First-principles data

r2SCAN predicts that hexagonal Co$_2$NbAl (P6$_3$/mmc) has a magnetization M of 0.00 Bohr magnetons per atom. In experiments on Co2NbAl (Fm-3m), the saturation moment per atom is 0.3375 μB.
r2SCAN+U+rVV10 predicts that orthorhombic Cu$_3$O$_4$ (Cmmm) has a maximum local moment m$_{max}$ of 0.33 Bohr magnetons, a net magnetization of 0.14 T, an unsigned degree of spin polarisation at E$_F$ of 100 % and an energy change from FM to the most stable non-FM ordering of 6 meV per magnetic atom.
r2SCAN predicts that hexagonal Ca$_{12}$RhCu$_{11}$As$_{12}$ (11$\bar{2}$4) (P$\bar{6}$2m) has a r2SCAN molecular adsorption energy of CH$_4$ of -0.20 eV.
r2SCAN predicts that a neutral missing Cu atom (v$_{\mathrm{Cu}}$) in monoclinic NaLi$_2$Tl$_3$Cu$_2$In$_2$S$_{10}$ (C2) (Cu-rich) has a formation enthalpy of 1.40 eV.